{"compound": "NaGeP", "space_group": "P3m1, no. 156", "method": "HSE", "theoretical Eg^dir [eV]": 2.179}
{"compound": "2H-NiBaO3", "space_group": "P6_3/mmc, no. 194", "system": "under biaxial strain of +3% in the (0001) plane, other dimensions fixed", "method": "r²SCAN", "theoretical Eg^dir [eV]": 1.805}
{"compound": "In2ZnS2Se2", "space_group": "P1, no. 1", "system": "at 4 GPa", "method": "HSE", "theoretical Eg^dir [eV]": 2.256}
{"compound": "spinel CdIn2O4", "space_group": "Fd-3m", "system": "+1% biaxial strain in the (110) plane", "method": "LMBJ", "theoretical Eg^dir [eV]": 3.211}
{"compound": "ordered CdS0.25Se0.75", "space_group": "R3m, no. 160", "method": "GGA-PBEsol", "theoretical Eg^dir [eV]": 0.516}
{"compound": "Ca3NP", "space_group": "P6_3/mmc, no. 194", "method": "HSE", "theoretical Eg^dir [eV]": 1.390}
{"compound": "ordered CaS0.5Se0.5", "space_group": "P4/mmm, no. 123", "system": "biaxially strained by -1.5% in the (001) plane", "method": "HSE", "theoretical Eg^dir [eV]": 3.152}
{"compound": "ordered PtZr0.5Ti0.5S2Se2", "space_group": "C2/m, no. 12", "system": "using the Hf2ZrTiS4Se4 cell parameters", "method": "HISS", "theoretical Eg^dir [eV]": 1.548}
{"compound": "ZrGe2O6", "space_group": "Cm, no. 8", "method": "HSE", "theoretical Eg^dir [eV]": 5.631}
{"compound": "KCO2H", "space_group": "Cmcm", "method": "B3PW91", "theoretical Eg^dir [eV]": 6.379}
{"compound": "ordered Ba0.5Sr1.5MgAs2", "space_group": "Cm, no. 8", "system": "-0.75% strain applied along the [001] axis", "method": "PBEsol+D3(BJ)", "theoretical Eg^dir [eV]": 0.922}
{"compound": "AlGa2As3", "space_group": "P3m1, no. 156", "method": "HSE", "theoretical Eg^dir [eV]": 1.475}
{"compound": "PtHf2S6", "space_group": "P-3m1, no. 164", "system": "-2% strain applied along the [11-20] axis", "method": "r2SCAN50+SOC", "theoretical Eg^dir [eV]": 4.678}
{"compound": "CsRbLi2TiSe4", "space_group": "P2", "method": "HSE", "theoretical Eg^dir [eV]": 3.006}
{"compound": "AsScSeTe2", "space_group": "R-3m, no. 166", "method": "rVV10", "theoretical Eg^dir [eV]": 0.292}
{"compound": "IF3", "space_group": "Cmc21", "system": "at 4 GPa", "method": "HSE06+D3(BJ)", "theoretical Eg^dir [eV]": 2.819}
{"compound": "TeS", "space_group": "P1, no. 1", "system": "biaxially strained by -2% in the (001) plane", "method": "r²SCAN", "remark": "doubtful: it relaxed to a cell whose proportions differ from the given one's by over 8%", "theoretical Eg^dir [eV]": 1.396}
{"compound": "Al2AsBi", "space_group": "R3m, no. 160", "method": "r²SCAN", "theoretical Eg^dir [eV]": 0.170}
{"compound": "PbZnSr2S4", "space_group": "P2/m, no. 10", "method": "DD-r2SCANH", "theoretical Eg^dir [eV]": 3.397}
{"compound": "hexagonal ZnTe", "space_group": "P6_3mc, no. 186", "system": "biaxially strained by +2.4% in the (10-10) plane", "method": "r²SCAN", "theoretical Eg^dir [eV]": 1.503, "experiment": "ZnTe (P63mc): band gap = 2.3 eV (nanostructure, micro-photoluminescence of single nanowires at room temperature)"}
{"compound": "M-type TaYO4", "system": "at 3 GPa", "method": "HSE", "theoretical Eg^dir [eV]": 5.901, "experiment": "TaYO4 (C2/c) at ambient pressure: band gap = 5.0 eV (transmittance)"}
{"compound": "MgZn3O4", "space_group": "Cmmm", "system": "-1.6% uniaxial strain along [100]", "method": "PBE0", "theoretical Eg^dir [eV]": 3.908, "experiment": "Mg0.25Zn0.75O (alloy, wurtzite, P63mc): band gap = 3.8 eV (film, 300 K, optical absorption)"}
{"compound": "Hg2Br3I", "space_group": "Cm", "method": "DD-r2SCANH", "theoretical Eg^dir [eV]": 4.103}
{"compound": "InLiSe2", "space_group": "I-42d, no. 122", "system": "using the LiGaSe2 cell parameters", "method": "CAM-B3LYP+SOC", "theoretical Eg^dir [eV]": 5.234, "experiment": "unstrained InLiSe2 (Pna21): band gap = 2.86 eV"}